{"formula": "YScSbAsO8", "sg": "#119", "xc": "LDA", "remark": "doubtful: it includes the strain energy of another functional's geometry", "ΔH_mix relative to YScAs2O8 (I-4m2) and YScSb2O8 (I-4m2) [meV atom⁻¹]": -8.070}
{"formula": "Rh2Cu3", "sg": "#166", "xc": "HSE06", "DOS within ~0.2 eV of EF [states/eV per atom]": 0.590, "arithmetic mean of the Voigt and Reuss shear moduli [GPa]": 81.93, "isotropic Young's modulus in the Voigt–Reuss–Hill (VRH) scheme [GPa]": 213.3, "C11 [GPa]": 339.9, "C12 [GPa]": 116.7, "C13 [GPa]": 105.1}
{"formula": "Nb2MoZn", "sg": "#123", "case": "-1.5% strain applied along the [110] axis", "xc": "PBEsol", "DOS within ~0.2 eV of EF [states/eV per atom]": 0.491, "E_strain [meV atom⁻¹]": 2.376, "uniaxial stress (tension positive) [GPa]": -3.292}
{"formula": "ZrTiSnTe6", "sg": "#156", "xc": "HLE17", "DOS within ~0.2 eV of EF [states/eV per atom]": 0.375}
{"formula": "HfZr3Pd2", "sg": "#99", "case": "under 8 GPa", "xc": "SevenNet-0 (machine-learned potential)", "cell volume per atom [Å3/atom]": 19.0}
{"formula": "Cu3Te2", "sg": "#99", "xc": "r2SCAN", "phonon-limited in-plane resistivity ρab at room temperature [μΩ cm]": 27.32, "phonon-limited resistivity along the c axis at room temperature [μΩ cm]": 44.52, "electron-phonon coupling constant λ": 0.317, "electron mean free path at room temperature [nm]": 6.862}
{"formula": "TiHfNiAu", "sg": "#99", "xc": "PBEsol", "remark": "without LO-TO splitting", "highest-frequency Γ mode without LO–TO splitting [cm⁻¹]": 243}
{"formula": "RbK2LuBr6", "sg": "R3", "xc": "r2SCAN+SOC", "average electron effective mass [mₑ]": 0.39}
{"formula": "LiFe2IO6", "sg": "R3", "xc": "PBEsol+SOC", "magnetization M [Bohr magnetons per atom]": 0.00}
{"formula": "In2GaN2As", "sg": "#156", "xc": "HSE06", "lowest zone-center optical phonon frequency (negative if imaginary) [cm⁻¹]": 60.47}
{"formula": "MgNi2Al", "sg": "#123", "xc": "MACE-MPA-0 (machine-learned potential)", "remark": "without LO-TO splitting", "highest-frequency Γ mode without LO–TO splitting [cm⁻¹]": 301}
{"formula": "BaSr3Mg2As4", "sg": "#8", "case": "in the BaSr3Mg2P4 lattice", "xc": "GLLB-SC", "calculated energy gap [eV]": 2.30}
{"formula": "Ga5N2AsSb2", "sg": "#160", "xc": "PET-OMat-S (machine-learned potential)", "bulk modulus K [GPa]": 58}
{"formula": "MgGa2GeO6", "sg": "#146", "xc": "r2SCAN+D3(BJ)", "remark": "without LO-TO splitting", "highest-frequency Γ mode without LO–TO splitting [cm⁻¹]": 712}
{"formula": "KNaHOCl", "sg": "#6", "xc": "r2SCAN", "remark": "doubtful", "hole effective mass mh* harmonically averaged over directions [mₑ]": 3.572}
{"formula": "zirconium orthosilicate (ZrSiO4)", "sg": "#141", "xc": "PBEsol", "bulk modulus K [GPa]": 221, "expt.": "bulk modulus 233.3 GPa (zircon, 293 K, resonant ultrasound spectroscopy)"}
{"formula": "RhCu2", "sg": "C2/m", "xc": "PBEsol", "cell volume per atom [Å3/atom]": 12.2}
{"formula": "Ta2Mo", "sg": "#63", "xc": "EAM (force field)", "cell volume per atom [Å3/atom]": 17.1}
{"formula": "Tl2PbICl3", "sg": "#8", "xc": "HSE06", "remark": "doubtful: the cell and its end members may not have kept one structure", "ΔH_mix relative to Tl2PbI4 (C2/m) and Tl2PbCl4 (C2/m) [meV atom⁻¹]": 2.457}
{"formula": "AgCuGa2", "sg": "#119", "xc": "r2SCAN", "in-plane ρλ product [10⁻¹⁶ Ω m²]": 7.392}
{"formula": "Ba2V3O9", "sg": "#4", "xc": "PBEsol", "remark": "without LO-TO splitting", "highest-frequency Γ mode without LO–TO splitting [cm⁻¹]": 913}
{"formula": "Sc2N", "sg": "#186", "case": "(11-20)-plane biaxial strain: +1.2%", "xc": "r2SCAN", "lattice parameter a [Å]": 3.251, "c lattice constant [Å]": 10.83, "ρ_calc [g/cm³]": 3.515, "average distance from each atom to its closest neighbor [Å]": 2.219, "minimum distance from N to its nearest neighbors [Å]": 2.205, "maximum distance from N to its first-shell neighbors [Å]": 2.270}
{"formula": "Au3NbSe2STe", "sg": "#8", "xc": "PET-OMat-S+D3(BJ) (machine-learned potential)", "heat of formation [eV/atom]": -0.22}
{"formula": "Sc3IrGa2AlGe2", "sg": "#38", "xc": "r2SCAN+SOC", "heat of formation [eV/atom]": -0.90}